Simulation summary

We ran PET-MAD-S 1.6 (machine-learned potential) on NbO<sub>4</sub>Ti (space group Cmmm, No. 65) (+2.25% shear deformation between [010] and [001]) and found that its energy relative to the unstrained cell is 1.825 meV/atom and its shear stress is 2.396 GPa.
When rock-salt yttrium monoantimonide is calculated with PBE, the density is 5.857 g/cm³, the mean distance to the nearest neighbour is 3.102 Å, the lattice constant a is 6.205 Å and the mean distance from the Y site to its 6 nearest neighbours is 3.102 Å. In experiments on YSb (Fm-3m), the density is 5.97 g/cm³ (cubic) and a = 6.165 Å (single crystal, 293 K, single-crystal X-ray diffraction).
When Mo3Ru3Al5 (space group Cm) (-1.2% biaxial strain in the (001) plane) is calculated with PBEsol, the longest distance from Ru to its first shell of neighbours is 2.810 Å and the strain normal to the (001) plane is 1.282 %.
We ran PBEsol on PbS<sub>2</sub>Sn (space group R-3m, No. 166) and found that its lowest optical phonon at the zone centre (negative if imaginary) is 46.88 cm⁻¹.
When As<sub>2</sub>GaIn (space group Cm, No. 8) (under uniaxial strain of +1.6% in the [010] direction, other dimensions fixed) is calculated with LDA, the energy relative to the unstrained cell is 2.205 meV/atom and the uniaxial stress, positive in tension is 1.746 GPa.
When β-trigermanium tetranitride (+2.4% biaxial strain parallel to (0001), zero out-of-plane strain) is calculated with PBEsol, the mean electron mass is 0.21 electron masses.
When Ge<sub>5</sub>SiSn<sub>2</sub> (space group Aem2, No. 39) is calculated with LDA, the volume is 24.8 Å³ per atom.
When gallium(III) antimonide-I (+2.4% biaxial strain parallel to (110), zero out-of-plane strain) is calculated with revPBE (remark: doubtful), the mean in-plane stress, positive in tension is 2.230 GPa.
When potassium hexachlorotantalate(IV) (space group Fm-3m, No. 225) (at 1 GPa) is calculated with PBEsol, the volume is 24.7 Å³ per atom. When K2TaCl6 (Fm-3m) at ambient pressure is measured, the volume is 27.72 Å³/atom (293 K, diffraction).
We ran HSE06@PBE on orthorhombic thallium monoiodide and found that its calculated smallest direct gap is 2.668 eV. In the lab, it shows a band gap of 2.79 eV.
We ran LAK on MoW (space group Cmmm, No. 65) ((001) in-plane biaxial strain of -2.4%) and found that its density of states within about 0.2 eV of the Fermi level is 0.464 states/eV per atom, its energy relative to the unstrained cell is 29.30 meV/atom and its mean in-plane stress, positive in tension is -12.59 GPa.
When SrOs4Sb12 (space group Im-3) is calculated with PET-OMAD-S (machine-learned potential), the lowest optical phonon at the zone centre (negative if imaginary) is 39.89 cm⁻¹.